According to HSE06 with spin-orbit coupling, GaGeSe (space group R-3m, no. 166) has a calculated band gap Eg of 0.99 eV. At the DD-RSH-CAM with spin-orbit coupling level, Ca2PbS3 (space group P-3m1) shows a calculated band gap Eg of 2.77 eV. At the r2SCAN meta-GGA level, Sc3Ta5B18 (space group R32, no. 155) shows a calculated band gap Eg of 0.00 eV. At the HSE06 hybrid DFT level, Cs2SiTe3 (space group C2/m, no. 12) shows a calculated band gap Eg of 1.82 eV. At the HSE06 hybrid DFT level, Na2Li2Ni2Si17 (space group I41/amd, no. 141) (non-spin-polarized) shows a calculated band gap Eg of 0.00 eV. According to HSE06 hybrid DFT, Ag2ZnSnTe4 (space group I-4) has a calculated band gap Eg of 0.85 eV. At the HSE06 hybrid DFT level, CdZn2MoN4 (space group Pmn21) shows a calculated band gap Eg of 3.11 eV. According to r2SCAN meta-GGA, In2S3 (space group P3112) has a calculated band gap Eg of 1.30 eV. Experiment gives In2S3 (β, I41/amd) a band gap of 2.0 eV. At the HSE06 hybrid DFT level, BaSrHgGe (space group P4/nmm, no. 129) shows a calculated band gap Eg of 0.15 eV. According to r2SCAN meta-GGA, MgCu3 (space group P63/mmc, no. 194) has a calculated band gap Eg of 0.00 eV. According to HSE06 hybrid DFT, LiInGeO4 (space group P4122, no. 91) has a calculated band gap Eg of 4.34 eV. According to HSE06 hybrid DFT, MgNiP2O7 (space group P1, no. 1) has a calculated band gap Eg of 4.97 eV. According to HSE06 hybrid DFT, InSCl (space group Pbca, no. 61) has a calculated band gap Eg of 3.56 eV. According to HSE06 hybrid DFT, CaSnN2 (space group I41/amd, no. 141) has a calculated band gap Eg of 2.26 eV. As measured, CaSnN2 (R-3m) has a band gap of 2.3 eV (UV-vis diffuse reflectance). According to HSE06 hybrid DFT, Au2InAlTe4 (space group I-4, no. 82) has a calculated band gap Eg of 0.57 eV. According to r2SCAN meta-GGA, Sc4GaS3 (space group Pm-3m, no. 221) has a calculated band gap Eg of 0.00 eV.